compound; space group; case; method; remark; result; experimental value
YAlO3; Imma; -; PBEsol; -; electron effective mass m* 0.78 m₀; -
K3Li3PAs; R3m; (0001) biaxial strain, ε = -0.8%; PET-MAD-S 1.6 (machine-learned potential); -; volume 27 Å^3/atom; -
B2 NiMn; Pm-3m; -; revPBE; -; "D(E) averaged from about 0.2 eV below to about 0.2 eV above E_F 0.720 states/eV per atom; average Fermi velocity 3.595 10⁵ m/s; spin polarisation in the vicinity of the Fermi level -61.68 %; maximum spin magnetic moment on a single atom 3.575 μB"; -
HfZrSiGeTe8; -; 2D form, -1% uniaxial strain along the shortest lattice vector; r2SCAN; doubtful; ionization energy 4.9 eV; -
Te; C2/m; -; r2SCAN; -; average Fermi velocity 5.567 10⁵ m/s; -
beta-NiAl; -; (001) biaxial strain, ε = +0.75%; MACE-MPA-0 (machine-learned potential); without LO-TO splitting; highest optical phonon frequency at Γ 272 1/cm; -
In3GaO6; R-3; R-3 chemical order, 12% hetero-pairs; r2SCAN0; -; theoretical bandgap energy 4.1 eV; -
CdZnTe2; P3m1; -; HSE06@PBE; -; theoretical minimum vertical band gap 1.579 eV; -
In2PSb; R3m; at 8 GPa; PBEsol; -; volume 27 Å^3/atom; -
HfZrTi2Si8; Cm; -; PBE; -; "minimum first-shell coordination distance d_min of Zr 2.688 Å; longest Zr–neighbour distance in the first coordination sphere 3.015 Å"; -
Na2Nb4O11; C2/m; -; r2SCAN+rVV10; -; volume 14 Å^3/atom; Na2Nb4O11 (C2/c): volume = 12.01 Å³/atom (diffraction)
InGaSSe; -; sheet, -1% uniaxial strain along a shortest lattice vector; PBE; doubtful; ionization energy 5.9 eV; -
Sc4InN5; R-3m; -; SCAN; doubtful: it includes the strain energy of another functional's geometry; formation energy -1.7 eV per atom; -
Si2CGe; P3m1; biaxially strained by +1% in the (0001) plane, cell otherwise fixed; GFN1-xTB (tight binding); -; D(E) averaged from about 0.4 eV below to about 0.4 eV above E_F 0.094 states/eV per atom; -
perovskite CaMnO3; Pnma; AFM stacking of FM (001) layers; PBE; -; "maximum spin magnetic moment on a single atom 2.581 μB; E − E_FM (FM-initialized reference) -47.94 meV per Mn atom"; CaMnO3 (perovskite, Pnma): ordered moment = 2.7 μB (for Mn, 97% of Mn as Mn4+)
O1-NiO2; -; (0001) biaxial strain, ε = -0.5%; PBE+D3(BJ); doubtful; average ε_∞ 12.78; -
PtCu4Al2; R3m; +1.6% strain along [0001], no Poisson relaxation; PBE; -; "D(E) averaged from about 0.2 eV below to about 0.2 eV above E_F 0.338 states/eV per atom; total energy per atom referenced to zero strain 2.486 meV per atom; σ_uniaxial (tensile > 0) 3.467 GPa"; -
Cu5Zn8; I-43m; +1% biaxial strain in the (001) plane; PBE; doubtful; D(E) averaged from about 0.4 eV below to about 0.4 eV above E_F 0.209 states/eV per atom; -
EuTe; Fm-3m; -; WC; doubtful; "D(E) averaged from about 0.2 eV below to about 0.2 eV above E_F 0.669 states/eV per atom; spin polarisation in the vicinity of the Fermi level 82.93 %"; -
MgCdZnO3; P3m1; (11-20) biaxial strain, ε = -2%; LDA; doubtful; harmonic mean of the directional hole effective masses 1.143 m₀; -
PtZrTiS6; -; 2D form, ε_biax = +3% in plane; HSE06; -; theoretical minimum vertical band gap 2.139 eV; -
HfTiC2; Pmmn; -; PBEsol; -; volume 11 Å^3/atom; -
Al3B5N8; Pmm2; P = 2 GPa; HSE06@PBE; -; theoretical minimum vertical band gap 4.098 eV; -
Ge4SSe7; C2; +1.5% biaxial strain in the (010) plane; PBE; -; "total energy per atom referenced to zero strain 1.657 meV per atom; average of the two in-plane principal stresses (tension taken as positive) 0.592 GPa"; -